PrAlO3 (space group R-3c) / the Hubbard-I limit (on PBEsol, with multiplets scaled to measurement) / valency of the f-element ion within the Hubbard-I approximation: 3 / Hubbard-I excitation energy for fⁿ → fⁿ⁺¹ + valence-band hole: 5.4 eV
SmOI (space group P4/nmm) / the Hubbard-I limit (on PBEsol, with multiplets scaled to measurement) / valency of the f-element ion within the Hubbard-I approximation: 3 / Hubbard-I excitation energy for fⁿ → fⁿ⁺¹ + valence-band hole: 3.7 eV